Simulation summary

## Zn2Cd3MgS6 [P3m1], +1.5% uniaxial strain along [1-100], other dimensions held
HSE06@PBE results
calculated smallest direct gap: 2.224 eV

## Pb2SSe [R-3m]
PBE0 results
calculated smallest direct gap: 1.313 eV
experimental value: PbS0.5Se0.5 (alloy, Fm-3m): band gap = 0.33 eV (300 K)

## Mg3N2O8 [P21/c], +2% uniaxial strain along [001], other dimensions held
PBE0@PBE results
calculated smallest direct gap: 7.792 eV

## Cd4Mg2S5Se [P3m1]
PBE results
calculated smallest direct gap: 1.454 eV

## cubic HfO2 [Fm-3m]
PBEsol results
calculated smallest direct gap: 3.747 eV
experimental value: HfO2 (monoclinic, P21/c): smallest direct gap = 5.61 eV (powder, 300 K, diffuse reflectance)

## GaAuCl4 [C2/m], at 2 GPa
HSE06 results
calculated smallest direct gap: 3.708 eV

## AlGaIn2O6 [Cm], +4.5% shear strain between [001] and [010]
PBEsol results
calculated smallest direct gap: 1.887 eV

## ZrNBr [Pmmn], +1.6% biaxial strain in the (001) plane, other dimensions held
LDA results
calculated smallest direct gap: 1.576 eV

## AlScN2 [R-3m], +1% biaxial strain in the (10-10) plane
r²SCAN+rVV10 results
calculated smallest direct gap: 3.048 eV

## SnSiC2 [P-4m2], +3% biaxial strain in the (110) plane, other dimensions held
PBEsol results
calculated smallest direct gap: 1.784 eV

## Zr2SrPbO6 [P4/mmm]
BLYP results
calculated smallest direct gap: 3.079 eV

## Si3GeSn2 [Imm2]
PW91 results
calculated smallest direct gap: 0.267 eV

## Al4Te2SeS [P3m1], on the lattice of Ga4Te2SeS
HSE06@PBE results
calculated smallest direct gap: 1.553 eV

## GeHfO4 [Cmmm]
WC results
calculated smallest direct gap: 1.310 eV

## Ti3SrBa2O9 [P4mm], +1.5% biaxial strain in the (100) plane, other dimensions held
PBE results
calculated smallest direct gap: 2.373 eV

## GeSiN2O [Cc]
B3LYP results
calculated smallest direct gap: 5.792 eV

## tetragonal rutile SnO2
LDA results
calculated smallest direct gap: 1.131 eV
experimental value: band gap = 3.5 eV (n-type electrode)

## Ti2ZrHfS8 [P422]
HSE06 results
calculated smallest direct gap: 1.002 eV

## NbTaO5 [C2/m]
optB88-vdW results
calculated smallest direct gap: 1.890 eV

## TaLi3O4 [Pmn2_1]
PBE results
calculated smallest direct gap: 5.626 eV
experimental value: TaLi3O4 (alloy, Fm-3m): smallest direct gap = 4.95 eV (diffuse reflectance)

## Bi2Mg2Ca [P-3m1], -1.5% uniaxial strain along [11-20]
GW (G₀W₀@PBEsol) results
calculated smallest direct gap: 1.105 eV

## InP, +1% biaxial strain in the (001) plane
GW (G₀W₀@PBE) results
calculated smallest direct gap: 0.899 eV
experimental value: unstrained InP (F-43m): band gap = 1.35 eV (300 K)

## LaSi2NbO8 [I-4m2]
PBE0@PBE results
calculated smallest direct gap: 5.111 eV

## AlSc3N4 [R-3m]
HSE06+D3(BJ) results
calculated smallest direct gap: 2.665 eV